Simulation summary

A15 tantalum metal by DFT (r2SCAN) → unit-cell parameter a 5.293 Å, density 16.21 g cm⁻³, mean nearest-neighbor separation 2.725 Å, shortest Ta nearest-neighbor distance 2.647 Å; vs expt.: a = 5.281 Å (A15 (beta-W type), 85 K, powder X-ray diffraction); Ta (Im-3m): density = 16.6 g/cm³ (bulk)
CaF2 [P63/mmc], at 8 GPa by hybrid DFT (HSE06) → computed electronic band gap 8.65 eV; vs expt.: CaF2 (Fm-3m) at ambient pressure: band gap = 11.6 eV (band edge from absorption shoulder above the 11.2 eV exciton peak, VUV optical spectroscopy)
HfMo2N2 [Immm] by optB88-vdW → near-Fermi-level density of states (DOS, window half-width ≈ 0.2 eV) 0.473 states/eV per atom
Mg3 S2 Te1 [P-3m1, No. 164], -3% uniaxial strain along [11-20] by hybrid DFT (HSE06) → unit-cell parameter a 3.841 Å, c lattice constant 19.00 Å, density 3.692 g cm⁻³, mean nearest-neighbor separation 2.672 Å, shortest bond length from Mg to its first coordination sphere 2.616 Å, longest center-to-vertex distance in the Mg coordination polyhedron 2.870 Å
Ag1 Al1 Cu1 Hf1 [F-43m, No. 216] by PET-OMat-S (machine-learned potential) → arithmetic mean of the Voigt and Reuss shear moduli 27.47 GPa, Young's modulus (Voigt–Reuss–Hill average) 76.82 GPa, stiffness matrix element C11 142.5 GPa, stiffness matrix element C12 117.1 GPa, stiffness matrix element C44 45.81 GPa, ν_VRH 0.398
K2BaPtO4 [I-4m2] by hybrid DFT (HSE06) (remark: doubtful: a missing or small moment may come from starting with too little spin, or none) → computed electronic band gap 0.66 eV
Pd8 Zr1 [I4/mmm, No. 139] by DFT-PBEsol → heat of formation -0.43 eV/atom
VFeIrNi [Pmmm], -0.5% biaxial strain in the (001) plane by DFT-PBEsol (remark: doubtful) → unit-cell parameter a 3.574 Å, unit cell dimension b 3.628 Å, c lattice constant 3.666 Å, density 12.49 g cm⁻³, mean nearest-neighbor separation 2.546 Å, shortest bond length from V to its first coordination sphere 2.546 Å
Hg2 S2 Sn1 Te1 [I4/mmm, No. 139], at 4.5 GPa by DFT (r2SCAN) → near-Fermi-level density of states (DOS, window half-width ≈ 0.2 eV) 0.270 states/eV per atom
Ag2 Se3 [R-3m, No. 166] by HSE06+D3(BJ) → heat of formation 0.12 eV/atom
RuIn3 [P42/mnm], +1% uniaxial strain along [100] by hybrid DFT (HSE06) → computed minimum direct band gap 1.125 eV, E_strained − E_unstrained 0.815 meV/atom, uniaxial stress σ (positive in tension) 1.253 GPa
Ni1 Pd2 Sn4 [Cm, No. 8], -4.5% biaxial strain in the (010) plane by hybrid DFT (HSE06) → computed electronic band gap 0.00 eV
Si5 Sn1 [Fmm2, No. 42] by DFT (r2SCAN) (remark: doubtful: the gap is so narrow that the bands may be inverted) → conduction-band effective mass 0.19 m₀
sodium cyanide [R3m, No. 160] by DFT (LDA) → conduction-band effective mass 1.10 m₀
Ba3La3InO9 [R3] by DFT-PBEsol → conduction-band effective mass 0.47 m₀
AgPtB [P-3m1], -1% uniaxial strain along [11-20] by DFT-PBEsol → uniaxial stress σ (positive in tension) -0.333 GPa
Cu3 La1 O4 [Pm-3n, No. 223] by MS1 (remark: doubtful: it includes the strain energy of another functional's geometry) → heat of formation -1.46 eV/atom
C2H7NS [Cc, No. 9], at 4.5 GPa by rVV10 → computed electronic band gap 3.78 eV
Np1 O1 Se1 [P4/nmm, No. 129], +2.4% uniaxial strain along [100], other dimensions held by MACE-MPA-0 (machine-learned potential) → E_strained − E_unstrained 5.341 meV/atom, uniaxial stress σ (positive in tension) 3.976 GPa
Ag1 In8 [I4/mmm, No. 139] by BLYP → near-Fermi-level density of states (DOS, window half-width ≈ 0.2 eV) 0.461 states/eV per atom
Co1 Pt3 [Pm-3m, No. 221], +1.5% uniaxial strain along [110] by BEEF-vdW (remark: doubtful) → near-Fermi-level density of states (DOS, window half-width ≈ 0.2 eV) 1.393 states/eV per atom, Fermi-surface average of v_F 3.048 10⁵ m/s, degree of spin polarisation around E_F -40.67 %, E_strained − E_unstrained 2.253 meV/atom
As4 Ca3 Zn2 [C2/m, No. 12] by DFT-PBEsol → near-Fermi-level density of states (DOS, window half-width ≈ 0.2 eV) 0.142 states/eV per atom, arithmetic mean of the Voigt and Reuss shear moduli 34.82 GPa, Young's modulus (Voigt–Reuss–Hill average) 86.57 GPa, ν_VRH 0.243, longitudinal sound velocity v_l (polycrystalline) 4.657 km s⁻¹, transverse sound velocity v_t of the polycrystalline aggregate 2.714 km s⁻¹
Fe1 Ti4 [I4/m, No. 87] by EAM (force field) → stiffness matrix element C44 81.14 GPa, ν_VRH 0.393, longitudinal sound velocity v_l (polycrystalline) 5.508 km s⁻¹, transverse sound velocity v_t of the polycrystalline aggregate 2.313 km s⁻¹, Debye temperature from elastic constants 308.0 K
Ag1 Al1 [Pmma, No. 51] by hybrid DFT (HSE06) → computed electronic band gap 0.00 eV